Formula, Symmetry, Case, Theory, n_BSE(589 nm), measured
TaGaBa2O6, Fm-3m, on the lattice of Ba2InTaO6, HSE06+BSE, 2.264, -
BeS (beryllium sulphide), P4/nmm, -, HSE06+BSE, 2.369, -
CaSr5O6, C2/m, -, HSE06+BSE, 2.000, -
InRbO2, R3m, -, HSE06+BSE, 2.069, -
Ruddlesden-Popper dibarium stannate, I4/mmm, +2% uniaxial strain along [110], HSE06+BSE, 2.141, -
AlInO2, I4mm, +2% uniaxial strain along [110], HSE06+BSE, 2.486, -
ZnMgSe2, P3m1, at 4.5 GPa, HSE06+BSE, 2.632, -
LuHfSbO6, P312, -, HSE06+BSE, 2.088, -
SrTa2O6 (strontium metatantalate), P4/mmm, -, HSE06+BSE, 2.309, -
Ca2SrO3, P-3m1, at 4 GPa, HSE06+BSE, 2.028, -
Sr4SiGeO8, F222, -, HSE06+BSE, 1.832, -
InTaO4 (indium orthotantalate), I4_1md, -, HSE06+BSE, 2.269, -
Al2GaN3, Imm2, +0.75% uniaxial strain along [001], HSE06+BSE, 2.329, "Al2GaN3 (alloy, P63mc): refractive index 2.211 (film, along c, prism coupling at 632.8 nm)"
BiInO3, Pna21, +0.5% biaxial strain in the (010) plane, HSE06+BSE, 2.562, -
Mg4AsPN6, Cm, -, HSE06+BSE, 2.159, -
Al2CO, I-42d, -, HSE06+BSE, 2.440, "Al2CO (hexagonal, P63mc): refractive index 2.11 (at 589 nm, in the basal plane)"